Calculated properties

[AM05] Ba1 Se2 Zn1 in P3m1, external pressure of 0.5 GPa: mean atomic volume = 32.8 Å³ per atom
[DFT-PBE] Co3 Li2 O8 Ta1 in R-3m, +2% strain along [0001], no Poisson relaxation: calculated E_g^dir = 0.807 eV
[DFT-PBE] Al1 In2 P3 in P-3m1, ordered P-3m1 structure with 33% unlike-atom pairs: mean atomic volume = 19.6 Å³ per atom
[GFN1-xTB (tight binding)] hcp elemental rhodium in P63/mmc, +1% strain applied along the [0001] axis: E_strain = 0.506 meV/atom, σ_uniaxial (tensile > 0) = 1.362 GPa
[PBE+D3(BJ)] MoSSe in P-6m2, +2% biaxial strain in the (0001) plane, other dimensions held: lowest zone-center optical phonon frequency (negative if imaginary) = 28.81 cm^-1
[GW (G0W0@PBE)] antifluorite Li2S in Fm-3m, -2% biaxial strain in the (001) plane: calculated E_g^dir = 6.198 eV
[PET-OMAD-S (machine-learned potential)] Al2 C3 Hf5 in R-3m: C44 = 97.52 GPa
[rev-vdW-DF2] LiCl (lithium chloride) in I4/mmm: a-axis length = 3.502 Å, density = 1.749 g/cc, average distance from each atom to its closest neighbor = 2.472 Å; vs measured: LiCl (phase not stated): density 2.1244 g/cm³ (100 K)
[HSE06@PBE] ordered In0.5GaAl0.5O3 in R3: calculated band gap = 4.32 eV
[r²SCAN+D3(BJ)] ordered InSe0.75S0.25 in Cm: average of the 4 shortest interatomic distances from the In site = 2.657 Å
[DFT-PBE] NiAs2 in C2/c, +1% uniaxial strain along [001]: mean atomic volume = 18.1 Å³ per atom; vs measured: unstrained NiAs2 (Pnnm): volume 16.29 Å³/atom (diffraction)
[DFT-r2SCAN] Au1 Cl6 K2 Sb1 in Fm-3m: formation energy from the elements = -1.27 eV/atom
[DFT-PBE] OsBC in P63mc: formation energy from the elements = 0.49 eV/atom
[revPBE] Cu1 In1 O1 in Cmme, external pressure of 5 GPa: electronic density of states near the Fermi level (within about 0.2 eV) = 0.141 states/eV per atom
[RPBE] orthorhombic PdSn, (010)-plane biaxial strain: -0.5%: electronic density of states near the Fermi level (within about 0.2 eV) = 0.269 states/eV per atom, E_strain = 0.156 meV/atom, average in-plane stress (tensile positive) = -0.345 GPa
[DFT-PBE] F3 N3 Ni2 Ti2 in R3, (0001)-plane biaxial strain: +1%: a-axis length = 5.225 Å, cell length c = 14.74 Å, density = 4.463 g/cc, average distance from each atom to its closest neighbor = 1.980 Å, shortest Ti–neighbor distance in the first coordination shell = 1.929 Å, longest Ti bond length in the first coordination shell = 2.097 Å